First-principles data

According to WC, a 2D sheet of Ga4TeSe2S (remark: doubtful) has an electron affinity of 3.91 eV.
At the PBE level, Pr3Co6Cd2 in Im-3m shows a lattice constant a of 9.326 Å.
At the PBE level, a 2D sheet of MoWS4 shows an ionization potential of 5.84 eV.
At the r2SCAN level, Sn3PbTe4 in Pm-3m (remark: doubtful: it includes the strain energy of another functional's geometry) shows an energy of formation of -0.32 eV per atom.
According to MACE-MPA-0 (machine-learned potential), NaBr in No. 225 (on the lattice of AgBr) has a longitudinal speed of sound in a polycrystal of 3.835 km/s, a transverse speed of sound in a polycrystal of 2.110 km/s and an elastic Debye temperature of 239.3 K. Experiment gives unstrained NaBr (Fm-3m) a longitudinal speed of sound of 3.284 km/s (298 K). Experiment gives unstrained NaBr (rock salt, Fm-3m) a transverse speed of sound of 1.928 km/s (298 K, Hill average of single-crystal elastic constants, ultrasonic pulse). Experiment gives unstrained NaBr (rocksalt, Fm-3m) a Debye temperature of 225 K (calorimetric, low-temperature limit).
At the MACE-MPA-0 (machine-learned potential) level, ZnMg7Ca4 in No. 38 (-1% biaxial strain in the (001) plane) shows an energy relative to the unstrained cell of 1.086 meV/atom and a mean in-plane stress, positive in tension of -0.647 GPa.
At the SevenNet-l3i5 (machine-learned potential) level, Cu2GeO4 in I-42m (remark: doubtful: it relaxed to a cell whose proportions differ from the given one's by over 8%) shows an elastic constant C44 of 24.16 GPa, a Poisson's ratio (Hill average) of 0.350, a longitudinal speed of sound in a polycrystal of 4.894 km/s, a transverse speed of sound in a polycrystal of 2.351 km/s and an elastic Debye temperature of 339.4 K.
According to PBEsol, BiAgCs2IBr5 in No. 107 has a mean electron mass of 0.26 electron masses.
According to MACE-MPA-0 (machine-learned potential), CuCdScO3 in P3m1 (remark: without LO-TO splitting) has a top optical phonon of 455 cm⁻¹.
According to r2SCAN, As3AlB2N6 in No. 38 has a theoretical band gap of 0.00 eV.
At the PBE level, ZrZn4Sb2As2 in No. 123 (-3% biaxial strain in the (001) plane) (remark: doubtful) shows an energy relative to the unstrained cell of 15.34 meV/atom.
At the LDA level, ZrHf3O8 in No. 111 (+1% biaxial strain in the (001) plane) shows a mean electron mass of 0.81 electron masses.